LDA predicts that GeSi9 [Cm] has a mean electron mass of 0.26 m_e.

PBE predicts that NaBa4Sb3O [I4/mcm] has a volume of 35.6 Å³/atom.

rev-vdW-DF2 gives GeBi4Te7 [P-3m1] a volume of 33.3 Å³/atom.

PBE+U gives Mn2BO3F [Pnma] a largest spin moment on one atom of 4.650 μB.

MACE-MPA-0 (machine-learned potential) predicts that B2NSb [R3m] (remark: doubtful: it relaxed to a cell whose proportions differ from the given one's by over 8%) has a lowest optical phonon at the zone centre (negative if imaginary) of 161.9 cm⁻¹.

Experimentally, Si2N2O (sinoite, Cmc21) has a formation enthalpy of -925 kJ/mol, or -1.917 eV/atom (298.15 K). PBEsol predicts that Si2N2O [Imm2] has an energy of formation of -1.74 eV/atom.

PBE+D3(BJ) predicts that NbSSe [P-6m2] (+0.5% uniaxial strain along [1-100]) has an energy relative to the unstrained cell of 0.148 meV/atom and a uniaxial stress, positive in tension of 0.713 GPa.

optB88-vdW gives Mo3ReS8 [P-6m2] (at p = 1 GPa) a density of states within about 0.4 eV of the Fermi level of 0.253 states/eV per atom.

PBE gives CrAu4 [I4/m] (+0.5% uniaxial deformation along [100]) a net moment of 0.77 μB/atom.

rSCAN predicts that RbCdSb [P4/nmm] ((001) in-plane biaxial strain of -1.2%) has a volume of 34.2 Å³/atom.

PBEsol gives Ag2CuSn [Pmn21] (at p = 8 GPa) a longest distance from Cu to its first shell of neighbours of 2.865 Å and a change in volume of -6.044 %.

PBEsol predicts that Sr2TiHfO6 [P4/mmm] has a volume of 12.8 Å³/atom.

PBE gives YCo3AlSi [P-6m2] a density of states within about 0.4 eV of the Fermi level of 0.796 states/eV per atom and an energy relative to the P63/mmc order of -6.779 meV/atom.

PBE predicts that TiWN [P3m1] (-3% uniaxial strain along [0001]) has a lattice constant a of 3.035 Å, a lattice constant c of 4.566 Å, a density of 11.21 g/cm³, a mean distance to the nearest neighbour of 2.088 Å, a shortest distance from Ti to its first shell of neighbours of 2.071 Å and a longest distance from Ti to its first shell of neighbours of 2.071 Å.

When unstrained Te (P3121) is measured, the volume is 34.00 Å³/atom (diffraction). PBE gives Te [Pm-3m] (-0.75% biaxial strain in the (110) plane) a volume of 32.5 Å³/atom.

GFN1-xTB (tight binding) predicts that Bi2Te3 [R-3m] (+1.6% (0001) biaxial strain, out-of-plane dimension fixed) has a lowest optical phonon at the zone centre (negative if imaginary) of 42.37 cm⁻¹.

WC gives a sheet of MgIn2Se4 a theoretical smallest direct gap of 0.744 eV.

PBEsol predicts that Pb2ZrSnO6 [Pmm2] has a hole mass (harmonic mean over directions) of 0.637 m_e.

PET-OMAD-S+D3(BJ) (machine-learned potential) predicts that In2AsSb [P-4m2] has a volume of 30.3 Å³/atom.

PBE+D3(BJ) predicts that CuSe2NbO7 [Cmcm] has a volume of 13.5 Å³/atom.

r²SCAN+rVV10 predicts that Cd4SeTe3 [P3m1] has a hole mass (harmonic mean over directions) of 0.229 m_e.

r²SCAN predicts that antiperovskite Sc3SnC has a volume of 18.5 Å³/atom.

PBE gives ZrSi3O8 [Cmmm] a theoretical smallest direct gap of 2.976 eV.

PBE+D3(BJ) gives HfSnS2Se2 [P3m1] (+1.5% biaxial strain in the (0001) plane) a lowest optical phonon at the zone centre (negative if imaginary) of 24.08 cm⁻¹.

r²SCAN predicts that Ta2PbSiGe4 [P-42m] (+1% biaxial strain in the (001) plane) has a theoretical band gap of 0.00 eV.

Experiment gives TiO2 (Pbcn) a density of 4350 kg/m³ (α-PbO2 type, orthorhombic, theoretical (X-ray) density) and a = 4.531, b = 5.501, c = 4.906 Å (powder, on the paper's own axes). PBEsol gives α-PbO2-type TiO2 a density of 4.338 g/cm³, a mean distance to the nearest neighbour of 1.874 Å, a lattice constant a of 4.546 Å, a lattice constant b of 5.501 Å, a lattice constant c of 4.891 Å and a mean distance from the Ti site to its 7 nearest neighbours of 2.132 Å.

revPBE+D3(BJ) gives Rb5NaSe3 [P-62m] (remark: doubtful) a hole mass (harmonic mean over directions) of 0.879 m_e.

SevenNet-l3i5+D3(BJ) (machine-learned potential) predicts that HfTiCl8 [P2] has a shear modulus (Hill average) of 7.88 GPa, a Young's modulus (Hill average) of 19.82 GPa and a Poisson's ratio (Hill average) of 0.259.

Experiment gives Mg2SiO4 (forsterite, Pnma) a band gap of 8.7 eV (300 K, normal-incidence specular reflectance). GLLB-SC gives Mg2SiO4 [Fd-3m] a theoretical band gap of 8.43 eV.

r²SCAN+rVV10 predicts that TaRuCN [P4/mmm] (remark: doubtful: it includes the strain energy of another functional's geometry) has an energy of formation of -0.15 eV/atom.

PET-OMat-S (machine-learned potential) gives NbSiC2 [P3m1] a bulk modulus of 186 GPa.

PBE predicts that Bi2FeInO6 [R3] has a mean electron mass of 2.22 m_e.